Task: estimate the SevenNet-l3i5 (machine-learned potential) result for HfTi2SiO8 [P2/m].
Answer: volume 10.5 Å³ per atom

Q: What does AM05 give for cubic barium zirconate [Pm-3m]?
A: The volume is 14.7 Å³ per atom.
In experiments on it, the volume is 14.73 Å³/atom (diffraction).